ScGe2SbSe5, 2D sheet; DFT-PBE (remark: doubtful); ionization energy: 4.94 eV
Ge3C (P3m1), -0.8% biaxial strain in the (0001) plane; DFT-r2SCAN; electronic density of states near the Fermi level (within about 0.2 eV): 0.143 states/eV per atom; energy relative to the unstrained structure: 1.614 meV atom⁻¹; ⟨σ∥⟩ (tension positive): -1.783 GPa
LiAlSn2O6 (R3, rhombohedral); SevenNet-l3i5 (machine-learned potential); elastic tensor component C44: 70.90 GPa; ν (Hill average): 0.271; isotropic aggregate VP: 6.632 km s⁻¹; transverse sound velocity vt of the polycrystalline aggregate: 3.716 km s⁻¹; Debye characteristic temperature from elastic data: 554.9 K
Zr3TiFe8 (R3m, rhombohedral); DFT-PBE; largest local spin magnetic moment μ_spin: 1.900 Bohr magnetons
WMoO6 (Pm, monoclinic); rVV10; lowest Γ-point phonon frequency excluding acoustic modes (imaginary reported as negative): 81.18 1/cm
Hf2TiCrN4 (P2/m), +1.5% biaxial strain in the (100) plane; DFT-PBE; electronic density of states near the Fermi level (within about 0.4 eV): 0.426 states/eV per atom; largest local spin magnetic moment μ_spin: 1.754 Bohr magnetons; energy relative to the unstrained structure: 6.857 meV atom⁻¹; ⟨σ∥⟩ (tension positive): 6.917 GPa
LiNa2CuSe2 (P-6m2, hexagonal), biaxial ε∥ = +0.5%, (0001) plane; DFT-PBEsol; ε⊥ (normal to the (0001) plane): -0.538 %
Nb3MoCo12 (P4/mmm, tetragonal), biaxially strained by +2% in the (001) plane, cell otherwise fixed; DFT-PBE (remark: doubtful); energy relative to the unstrained structure: 14.77 meV atom⁻¹
Ba2PTaS6 (R-3, rhombohedral); DFT-PBE; conduction-band effective mass: 0.15 m_0
W4S7Se (P3m1), at 0.5 GPa; PBE+D3(BJ); hole effective mass (harmonic mean over directions): 0.788 m_0
B4SbP3 (P-43m, cubic), biaxial ε∥ = +3%, (110) plane; HSE06@PBE; calculated Eg (direct): 1.303 eV
TaSi2C3 (P3m1, trigonal), biaxial ε∥ = -2.4%, (0001) plane; DFT-r2SCAN; volume: 11.2 A^3/atom
NbVO4 (Cmmm, orthorhombic), biaxial ε∥ = +2.25%, (001) plane; DFT-PBEsol (remark: not the ground state); volume: 11.0 A^3/atom
CrReS6 (P4/m, tetragonal), under 20 GPa pressure; DFT-PBE; calculated electronic band gap: 0.00 eV
BaSnS3 (P63/mmc, hexagonal); PET-OMat-S (machine-learned potential); volume: 26.8 A^3/atom
Mo2Se3Te (P3m1), +2.4% biaxial strain in the (0001) plane; GW (G0W0 from LDA); calculated electronic band gap: 0.70 eV [lab value: Mo2Se3Te (alloy, P63/mmc): optical gap = 1.42 eV (1 layer, photoluminescence peak)]
In3GaTe2Se2 (C2, monoclinic), [001] axis strained uniaxially by -2.4%; LAK; calculated electronic band gap: 1.22 eV
InGaN2 (P3m1, trigonal); B3PW91; calculated Eg (direct): 1.494 eV [lab value: In0.5Ga0.5N (alloy, wurtzite, P63mc): band gap = 1.75 eV (film, 295 K, optical absorption)]
AgCuIn2Se4 (Aem2, orthorhombic); DFT-PBE; total-energy difference E − E(ordered I-4): 27.23 meV atom⁻¹
YGa2Al3N6 (P3m1, trigonal); RPBE; conduction-band effective mass: 0.26 m_0
Sc4Ni7Si2 (Pbam, orthorhombic); DFT-PBE; net spin moment: 0.00 μ_B/atom
Co3Pd (P-3m1, trigonal), [0001] axis strained uniaxially by +1.5%; DFT-PBEsol; average transverse strain: -0.358 %
monoclinic Na2CO3, biaxial ε∥ = -1.2%, (001) plane; DFT-PBE (remark: without LO-TO splitting); top zone-centre optical mode: 1414 1/cm [lab value: Na2CO3 (C2/m): highest zone-centre phonon = 1425 cm⁻¹ (film, 80 K, infrared absorption)]
MgCdTe2 (P3m1, trigonal); DFT-PBEsol; volume: 33.6 A^3/atom
ReMoO6 (P4/nmm, tetragonal), biaxially strained by -4.5% in the (001) plane, cell otherwise fixed; MACE-MPA-0 (machine-learned potential); energy relative to the unstrained structure: 93.18 meV atom⁻¹; ⟨σ∥⟩ (tension positive): -25.92 GPa
VReIr6 (P-6m2, hexagonal); PET-OMat-S (machine-learned potential) (remark: without LO-TO splitting); top zone-centre optical mode: 241 1/cm
SnHfO4 (Cmmm, orthorhombic); DFT-PBEsol; calculated Eg (direct): 2.311 eV
ZrSiO4 (P4/mmm); SevenNet-l3i5 (machine-learned potential); ΔEf: -2.32 eV atom⁻¹ [lab value: ZrSiO4 (I41/amd): formation enthalpy = -2035 kJ/mol (powder, 298 K, oxide melt solution calorimetry)]
AuBiTe2O8 (P2, monoclinic), under 8 GPa pressure; DFT-PBEsol; volume: 13.0 A^3/atom
Mo3ReS8 (P-6m2); GFN1-xTB (tight binding) (remark: doubtful: it relaxed to a cell whose proportions differ from the given one's by over 8%); electronic density of states near the Fermi level (within about 0.4 eV): 0.198 states/eV per atom
EuAg5 (P6/mmm, hexagonal), biaxial ε∥ = +0.5%, (0001) plane; DFT-PBE; calculated electronic band gap: 0.00 eV
LiF (Fm-3m, cubic); DFT-r2SCAN; volume: 7.9 A^3/atom [lab value: volume = 8.17 Å³/atom (diffraction)]